Computed values

formula; space group; case; functional; remark; result; measured
monoclinic Ge5Te6; C2/m; neutral H in an interstitial position (H_i), 33-atom host supercell, Ge-rich regime; PET-MAD-S 1.6 (machine-learned potential); doubtful: it includes the strain energy of another functional's geometry; E_f 0.37 eV; -
tetragonal Al4Co6NiCu; I4/mmm; -; DFT-r2SCAN; doubtful: the cells may be in different spin or electronic states, so their differences needn't come from the stated change; "N(E) within ~0.4 eV of EF 0.676 states/eV per atom; spin polarization around the Fermi energy -51.98 %; max. atomic spin moment ms 1.397 μB"; -
rhombohedral ScLaO3; R-3; -; MACE-MPA-0 (machine-learned potential); -; formation enthalpy -3.58 eV per atom; -
orthorhombic BiGaSr; Pnma; neutral Ga-on-Bi antisite defect (Ga_Bi), periodic cell with 24 atoms; DFT-r2SCAN; -; N(E) within ~0.4 eV of EF 0.253 states/eV per atom; -
rhombohedral LaAlO3; R-3c; Er substituting for La, 1 in 8; TM; -; "total spin magnetic moment of the cell 3 μB; max. atomic spin moment ms 2.880 μB"; -
gahnite (Al2ZnO4); -; substitutional Be impurity at the Zn site (Be_Zn), site fraction 1/8; DFT-r2SCAN; -; "computed maximum bandgap in the neighbourhood of the Fermi energy 4.988 eV; computed HOMO-LUMO gap 4.988 eV"; -
monoclinic ordered In0.6Ga0.4Sb; Cm; neutral Sb vacancy defect (Vac_Sb) (next to 1 Ga and 3 In), 30-atom simulation cell, with respect to the elemental phases; DFT-PBEsol; -; E_f 2.21 eV; -
orthorhombic Ag2BaTe2(010); Pnma; 6.9 Å thick; HISS; -; valence band maximum below the vacuum level 4.66 eV; -
CmPd3; -; (111) film, about 7 Å thick, with Zr for the outermost Cm; DFT (LDA); -; "N(E) within ~0.2 eV of EF 0.508 states/eV per atom; spin polarization around the Fermi energy 1.90 %; max. atomic spin moment ms 6.525 μB"; -
Al6TeSe5; -; free-standing 2D crystal; DFT-PBEsol; -; valence band maximum below the vacuum level 5.12 eV; -
Ag2CdSnS4; Pmn21; -; GW (G₀W₀@r2SCAN); -; "computed maximum bandgap in the neighbourhood of the Fermi energy 1.000 eV; computed HOMO-LUMO gap 1.000 eV"; -
Sb2SSeTe; -; neutral S vacancy defect (Vac_S) (site 1 of 2) in a sheet, 20-atom simulation cell, with respect to the elemental phases; DFT-r2SCAN; doubtful: it includes the strain energy of another functional's geometry; E_f 1.67 eV; -
V5Ir; Cmmm; (100) surface, 4.3 Å film; DFT-PBEsol; -; surface energy 2.99 J/m2; -
tetragonal Sn4MnTe5; I4; neutral Cu in an interstitial position (Cu_i), periodic cell with 30 atoms; DFT-PBEsol; not the ground state; largest displacement of a host atom 0.665 angstrom; -
Au5Co; -; film with its surfaces parallel to the (101) planes, thickness ≈ 11 Å, indexed as {331} in the underlying cubic cell, Zn substituted for the outermost Au; HSE12; -; computed electronic band gap 0.00 eV; -
tetragonal Ga3Cu4PtY2; P-4m2; neutral Pt-on-Ga antisite defect (Pt_Ga) (5-fold site), 30-atom simulation cell, with respect to the elemental phases; DFT-r2SCAN; -; E_f -0.20 eV; -
monoclinic Al3N2P; Cm; substitutional Si impurity at the Al site (Si_Al) (site 5 of 6), site fraction 1/36; DFT-HSE06; doubtful: the cell isn't fully relaxed; "computed maximum bandgap in the neighbourhood of the Fermi energy 0.714 eV; computed HOMO-LUMO gap 0.000 eV"; -
YB; R-3m; -; vdW-DF2; -; N(E) within ~0.4 eV of EF 0.764 states/eV per atom; -
tetragonal TcCoSr2O6(100); I4/m; 5.5 Å thick; N12; not the ground state; computed electronic band gap 0.15 eV; -
orthorhombic Ir4FeRu; Pmmm; -; DFT-PBEsol; -; "N(E) within ~0.2 eV of EF 0.999 states/eV per atom; spin polarization around the Fermi energy -1.74 %; modulus of rigidity (Hill average) 204.7 GPa; VRH Young's modulus 509.7 GPa; max. atomic spin moment ms 2.151 μB; Poisson's ratio (Hill) 0.245"; -
Pt3Au; Pmmm; neutral Pt vacancy (next to 2 Au and 10 Pt), 32-atom cell; DFT-r2SCAN; -; N(E) within ~0.4 eV of EF 1.116 states/eV per atom; -
cubic InZn4Ag; F-43m; substitutional Ga impurity at the Zn site (Ga_Zn), site fraction 1/16; r2SCAN+D3(BJ); doubtful; N(E) within ~0.4 eV of EF 0.280 states/eV per atom; -
CaSO; Imm2; -; GAM; -; average volume per atom 18.9 Å3/atom; -
V12Cr2FeRu; I4/mmm; -; DFT-r2SCAN; -; R at 589 nm 61.33 %; -
monoclinic H2MnSeO5; C2/c; neutral H vacancy defect (Vac_H), periodic cell with 36 atoms; DFT-r2SCAN; not the ground state; "total spin magnetic moment of the cell 19 μB; max. atomic spin moment ms 4.349 μB"; -
monoclinic MoZnO4; C2/c; -; rVV10; -; average volume per atom 12.3 Å3/atom; MoZnO4 (P-1): volume 14.27 Å³/atom (diffraction)
tetragonal Co2CaSiGe; I4mm; substitutional Zn impurity at the Si site (Zn_Si), site fraction 1/5; DFT-PBEsol; -; N(E) within ~0.4 eV of EF 0.548 states/eV per atom; -
ZrCuSn; P63mc; (11-20) surface, 6.6 Å film; DFT-r2SCAN; -; N(E) within ~0.2 eV of EF 0.763 states/eV per atom; -
tetragonal Sn2Au3RuEr2; P-4m2; -; DFT-PBEsol; -; "calculated density 13.24 g/cc; avg. NN distance rNN 2.903 angstrom; average distance d_avg from Au to the 8 nearest atoms 2.993 angstrom; average distance d_avg from Ru to the 8 nearest atoms 2.913 angstrom"; -
monoclinic GaAlSr4Te8; Pm; -; PET-OMAD-S (machine-learned potential); -; average volume per atom 32.3 Å3/atom; -
tetragonal Al3MoTi4; P4/mmm; neutral Ti vacancy defect (Vac_Ti), 32-atom simulation cell, with respect to the elemental phases; DFT-r2SCAN; -; E_f 1.87 eV; -
tetragonal Ni2PuSi2; I4/mmm; -; DFT-PBEsol; -; "N(E) within ~0.4 eV of EF 1.717 states/eV per atom; max. atomic spin moment ms 4.693 μB"; -